FeGe2Y (11-20) (R-3m), thickness t = 6.0 Å by r2SCAN meta-GGA (remark: not the ground state; doubtful) → workfunction 3.88 eV
B4Ta2Ti (Immm), W_Ta defect, substituted fraction x = 1/10 by SOGGA → electronic density of states near the Fermi level (within about 0.4 eV) 0.218 states/eV per atom
GeSc5Te4 (1 0 0) (I4/m), thickness t = 13.7 Å by r2SCAN meta-GGA → workfunction 3.19 eV
NiRuW2 (P4/mmm), Ir_Ru defect, substituted fraction x = 1/8 by DFT (PBEsol) → electronic density of states near the Fermi level (within about 0.4 eV) 0.593 states/eV per atom
L12 Pd3V by mBEEF → formation energy per atom -0.33 eV/atom
Hf5InRu4 (1 1 0) (P4/mmm), thickness t = 6.7 Å by r2SCAN meta-GGA → average nearest-neighbor distance 2.763 Å, vertical distance between the film's topmost and bottommost nuclei 4.804 Å, shortest interatomic contact 2.630 Å
PbSr2 (Pnma) by SevenNet-0 (machine-learned potential) (remark: doubtful: it relaxed to a cell whose proportions differ from the given one's by over 8%) → volume 40.6 Å^3/atom; vs experiment: volume 38.47 Å³/atom (diffraction)
BiInPt5 (P4/mmm) by HSE06 hybrid DFT → electronic density of states near the Fermi level (within about 0.4 eV) 0.252 states/eV per atom
Mg2Rh (10-10) (P-62m), thickness t = 19.4 Å by HSEsol → theoretical E_gap 0.00 eV
Bi6CaLa (P4/mmm), As_Bi defect (next to 8 Bi and 4 Ca), substituted fraction x = 1/24 by r2SCAN meta-GGA (remark: doubtful) → substitution energy -0.03 eV
Sr2NiSi3 (Pmm2), neutral Si vacancy (next to 2 Ni and 1 Si), 24-atom cell by r2SCAN meta-GGA → average outward displacement of the defect's nearest neighbors 0.159 Å, maximum host-atom displacement 0.238 Å
hexagonal potassium bismuthide (0001) (P6_3/mmc), thickness t = 16.3 Å by HSE06 hybrid DFT → valence band maximum below the vacuum level 2.58 eV
tantalum dioxyfluoride (Ima2), Mo_Ta defect, substituted fraction x = 1/8 by DFT (PBEsol) → substitution energy 3.60 eV
Cd2MgS4Zn (I-4), neutral Zn_Cd defect (site 2 of 2), 32-atom supercell, referenced to the pure elements by DFT (PBEsol) → formation energy -0.22 eV
SrCaAl2O5 (Cm) by AM05 (remark: doubtful: it includes the strain energy of another functional's geometry) → ΔE_mix vs. Ima2 Ca2Al2O5 and Ima2 Sr2Al2O5 13.22 meV atom⁻¹
Cu2HgSSe3Si (Cm) by DFT-LDA (remark: doubtful: the gap is so narrow that the bands may be inverted) → m_e* 0.06 m_e
Mo2S8WZr (P3m1), Fe_Mo defect (site 2 of 2), substituted fraction x = 1/8 by HSE06 hybrid DFT → electronic density of states near the Fermi level (within about 0.4 eV) 0.141 states/eV per atom, spin polarization near E_F 38.68 %, total spin moment m_s of the cell 2.08 μB, largest atomic spin magnetic moment 3.276 μB
2Ha-tantalum diselenide, N_Se defect, substituted fraction x = 1/16 by r²SCAN+rVV10 (remark: doubtful: the cells may differ in a second way, such as a distortion that only some of them made, so their differences needn't come from the stated change) → electronic density of states near the Fermi level (within about 0.4 eV) 0.579 states/eV per atom
GeIr3 (I4/mcm), neutral Va_Ir defect (13-fold site), simulation box of 32 atoms by HSE06 hybrid DFT → electronic density of states near the Fermi level (within about 0.4 eV) 0.407 states/eV per atom
Ga2OSc6 (Fm-3m), neutral N_i defect, 36-atom supercell, referenced to the pure elements by vdW-DF3-opt2 (remark: doubtful: it includes the strain energy of another functional's geometry) → formation energy -5.35 eV
IrPtSi (F-43m) by DFT-LDA (remark: doubtful: it includes the strain energy of another functional's geometry) → formation energy per atom -0.65 eV/atom
InGa3AsSb3 (Pm), Ge substituting for Sb (site 2 of 3), 1 in 12 by r2SCAN meta-GGA → substitution energy 0.50 eV
LuSi4Y3 (Cm) by r2SCAN meta-GGA → mean bond length at the Lu site for 6-fold coordination 2.947 Å
C2CuSbSc4 (P-6m2), neutral Sb_Cu defect, simulation box of 32 atoms by vdW-DF3-opt1 → electronic density of states near the Fermi level (within about 0.4 eV) 0.450 states/eV per atom